First-principles data

| compound | space group | case | method | remark | result | lab value |
|---|---|---|---|---|---|---|
| BiLi$_2$SbS$_4$ | Pmma | at 0.5 GPa | DFT-r2SCAN | - | cell length a 5.541 Å; b lattice parameter 5.342 Å; lattice constant c 11.11 Å; density 4.775 g/cm3; mean nearest-neighbour distance 2.671 Å; minimum first-shell distance around S 2.671 Å | - |
| Co2RuO4 | Imma | - | DFT-PBE | - | volume per atom 10.2 Å³/atom | - |
| ZrSiO$_4$ | P321 | - | DFT-r2SCAN | - | volume per atom 20.2 Å³/atom | ZrSiO4 (I41/amd): volume 10.99 Å³/atom (diffraction) |
| La$_4$S$_5$O | Cm | -3.6% biaxial strain in the (001) plane, other dimensions held | SevenNet-0+D3(BJ) (machine-learned potential) | - | energy difference ΔE with respect to the unstrained lattice 33.06 meV/atom; mean in-plane normal stress in the tension-positive convention -6.329 GPa | - |
| LuPO$_4$ | I4$_1$/amd | on the lattice of LuVO4 | r2SCAN+rVV10 | doubtful | hole conductivity effective mass (directional harmonic mean) 2.946 m0 | - |
| MgSnO3 | Pm-3m | - | DFT-PBE | - | isotropic shear modulus μ (Hill approximation) 69.38 GPa; modulus of elasticity (Hill average) 180.9 GPa; single-crystal elastic constant C11 294.6 GPa; single-crystal elastic constant C12 83.52 GPa; single-crystal elastic constant C44 52.06 GPa | - |
| Ga$_3$Ge | C2/m | - | DFT (LDA) | - | volume per atom 17.7 Å³/atom | - |
| CuO | P42/mmc | +1.5% biaxial strain in the (001) plane | PBEsol+D3(BJ) | - | calculated band-gap energy 0.00 eV | - |